With HSE06@PBE, we obtain for Al4As5Ga (space group #44) a theoretical band gap of 2.0 eV.
With rigid-ion Morse (force field), we obtain for CaO2Zn (space group #115) (remark: doubtful: it relaxed to a cell whose proportions differ from the given one's by over 8%; without LO-TO splitting) a top optical phonon of 596 cm⁻¹.
With LDA, we obtain for a sheet of PbGeS2Se2 (+1.6% biaxial strain in its plane) a work function of 6.2 eV.
With PET-OMAD-S (machine-learned potential), we obtain for purple plague (AuAl2) (space group Fm-3m) (-1% uniaxial strain along [111]) a lowest optical phonon at the zone centre (negative if imaginary) of 222.0 cm⁻¹.
With Stillinger-Weber (force field), we obtain for a 2D sheet of MoTe2 (in-plane uniaxial ε = +4.5%, ⊥ shortest lattice translation, other dimensions kept constant) an energy relative to the unstrained cell of 18.91 meV/atom and a uniaxial stress, positive in tension of 3.549 N/m.
Calculations on a 2D sheet of GeSb2Te4 (+1% uniaxial strain along the shortest lattice vector) with HSE06@PBE yield an electron affinity of 4.0 eV.
Calculations on AgS2Sc (space group #160) with GGA-PBE yield a volume of 21 Å³ per atom.
Calculations on HgSe2Zn (space group #156) with Stillinger-Weber (force field) yield a shear modulus (Hill average) of 22.49 GPa, a Young's modulus (Hill average) of 59.86 GPa, an elastic constant C11 of 100.4 GPa, an elastic constant C12 of 47.18 GPa, an elastic constant C13 of 38.56 GPa and an elastic constant C33 of 84.43 GPa.
With GGA-PBE, we obtain for AuMnSi (space group #216) an energy of formation of 0.0 eV per atom.
With GGA-PBE, we obtain for TaNbP2 (space group Imm2) (+1% uniaxial strain along [100], other dimensions held) an energy relative to the unstrained cell of 1.486 meV/atom and a uniaxial stress, positive in tension of 3.175 GPa.
Calculations on HgMgS3Zn (space group #156) with MACE-MPA-0 (machine-learned potential) yield a volume of 23 Å³ per atom.
In the lab, Mg2O4Si (Fd-3m) shows a highest zone-centre phonon of 834 cm⁻¹ (Raman). Calculations on Mg2O4Si (space group #227) with r²SCAN (remark: without LO-TO splitting) yield a top optical phonon of 835 cm⁻¹.
Calculations on half-Heusler LiMgP (space group #216) (under uniaxial strain of -0.5% in the [110] direction) with GGA-PBEsol yield a density of 1.950 g/cm³, a mean distance to the nearest neighbour of 2.577 Å, a shortest distance from P to its first shell of neighbours of 2.576 Å, a longest distance from P to its first shell of neighbours of 2.587 Å and a mean transverse strain of 0.097 %.
With GGA-PBE, we obtain for Cr4MgS8 (space group #160) a net moment of 0.8 μB per atom.
Calculations on ScSbSeTe2 (space group P21/m) with r2SCAN+D3(BJ) yield a hole mass (harmonic mean over directions) of 0.489 m_e.
Calculations on SiPb (space group I-4m2) with r²SCAN yield a density of states within about 0.2 eV of the Fermi level of 0.449 states/eV per atom and a mean Fermi velocity of 12.28 10⁵ m/s.